First-principles data

Calculations on W2MoSi6 (space group C222) with r²SCAN+D3(BJ)-ATM yield a formation energy of -0.36 eV per atom.
Calculations on Ta2NbMoC3 (space group Pm) with PBEsol yield a density of 11.72 g/cm³, a mean distance to the nearest neighbour of 2.150 Å, a lattice constant a of 5.358 Å, a lattice constant b of 3.097 Å, a lattice constant c of 10.18 Å and a β of the conventional cell of 100.2 °.
With HSE06@PBE, we obtain for the MgCd2S3(100) surface (space group Pmn21) (6.1 Å film) an electron affinity of 3.56 eV.
Calculations on the Y2CO(10-10) surface (space group R-3m) (4.0 Å film) with PBE yield a work function of 2.18 eV.
With r²SCAN, we obtain for the NiAs-type CrTe(11-20) surface (4.0 Å film) (remark: doubtful) a density of states within about 0.4 eV of the Fermi level of 0.588 states/eV per atom and a spin polarisation near the Fermi level of 99.89 %.
With LDA, we obtain for Nb2S3Se (space group P3m1) (remark: doubtful) a density of states within about 0.4 eV of the Fermi level of 0.683 states/eV per atom.
Calculations on a sheet of Al3In2GaTe3Se3 with LDA (remark: doubtful: it includes the strain energy of another functional's geometry) yield a formation energy of -0.41 eV per atom.
With SevenNet-l3i5 (machine-learned potential), we obtain for neutral antisite La on the Al sublattice (LaAl) in La2Al2I (space group P63/mmc) (30-atom cell, from the pure elements) a formation energy of 2.08 eV.
With MACE-MPA-0 (machine-learned potential), we obtain for the α-SnS(110) surface (3.8 Å film) a surface energy of 0.20 J/m².
Calculations on MgTe3 (space group P-421m) with r²SCAN yield a volume of 36.1 Å³ per atom.
With PBEsol+U, we obtain for ordered Mg0.25Cd0.5Zn0.25Te (space group I-4) a mean electron effective mass of 0.10 electron masses.
Calculations on the (100) surface of Li2VAlO4 (space group Pmmn) (10.1 Å film) with PBEsol yield an electron affinity of 2.40 eV.
Calculations on a neutral S vacancy defect (VS) in MnS (space group R-3m) (28-atom cell) with LAK yield a computed widest gap near the Fermi level of 1.367 eV and a computed gap between filled and empty levels of 1.367 eV.
Calculations on a sheet of WSSe (space group Imm2) (2 layers) with PBE+D3(BJ) yield an ionization potential of 5.05 eV.
Calculations on a neutral C vacancy defect (VC) (next to 1 Nb, 2 Ta and 3 Ti) in Ti2NbTa2C5 (space group C2/m) (30-atom cell, from the pure elements) with PBE yield a formation energy of 0.40 eV.
Calculations on the γ-TiCu(100) surface (6.2 Å film) with PBE yield a surface energy of 2.01 J/m².
With PET-OMat-S (machine-learned potential), we obtain for the LiSnSb(100) surface (space group Cmc21) (8.5 Å film) a surface energy of 0.26 J/m².
With r²SCAN, we obtain for a neutral Mn-on-Ti antisite in MnTiO3 (space group R3c) (40-atom cell, from the pure elements) (remark: doubtful: it includes the strain energy of another functional's geometry) a formation energy of 4.41 eV.
With PBE, we obtain for a sheet of ordered In0.5Al0.5Se (remark: doubtful) a mean electron effective mass of 0.56 electron masses.
With PBEsol, we obtain for the ordered MoGe0.5Si1.5(010) surface (space group Amm2) (4.6 Å film) a mean distance to the nearest neighbour of 2.520 Å, a distance between the film's outermost nuclei of 2.776 Å and a shortest distance between two atoms of 2.487 Å.
Calculations on Cd2HgS2Te (space group P3m1) with PBEsol (remark: without LO-TO splitting) yield a highest zone-center phonon frequency of 282 cm⁻¹.
With SevenNet-l3i5 (machine-learned potential), we obtain for the Hf2N2O(001) surface (space group C2/c) (7.2 Å film) a surface energy of 1.32 J/m².
With r²SCAN+D3(BJ), we obtain for an As-for-Se substitution (AsSe) (site 2 of 3) in ordered TiS0.5Se1.5 (space group P3m1) (1 in 12) a substitution energy of 1.70 eV.
With LAK, we obtain for the zinc-blende Si0.5Ge0.5(110) surface (3.9 Å film, hydrogen-capped) an electron affinity of 2.53 eV.
With PBEsol, we obtain for the ordered In0.8Al0.2P0.6Sb0.4(010) surface (space group Cm) (8.5 Å film) a mean distance to the nearest neighbour of 2.520 Å, a distance between the film's outermost nuclei of 7.564 Å and a shortest distance between two atoms of 2.328 Å.
Calculations on an O-for-N substitution (ON) (site 3 of 4) in Sc4In3N7 (space group C2/m) (1 in 14) with r²SCAN yield a substitution energy of -2.28 eV.
With rev-vdW-DF2, we obtain for CrReO6 (space group P21/m) a formation energy of -1.58 eV per atom.
With r²SCAN+D3(BJ)-ATM, we obtain for the (001) surface of AlTaO4 (space group C2/m) (18.4 Å film) a computed band gap of 4.35 eV.
Measurements on SrS (Fm-3m) find a volume of 27.14 Å³/atom (diffraction). Calculations on NaCl-type SrS with SevenNet-0 (machine-learned potential) yield a volume of 27.9 Å³ per atom.
Calculations on the B2 TiZn(110) surface (space group Pm-3m) (10.9 Å film) with PET-MAD-S 1.6 (machine-learned potential) yield a surface energy of 2.02 J/m².
With HSE06, we obtain for a sheet of GeSb2Se2Te2 (space group R3m) (1 layer) (remark: doubtful: the step to a band edge, which was taken from another method's bands, may not hold here) a computed band gap of 0.80 eV.
Calculations on the TaMoN2(10-10) surface (space group P-3m1) (5.0 Å film) with PBE yield a work function of 4.63 eV.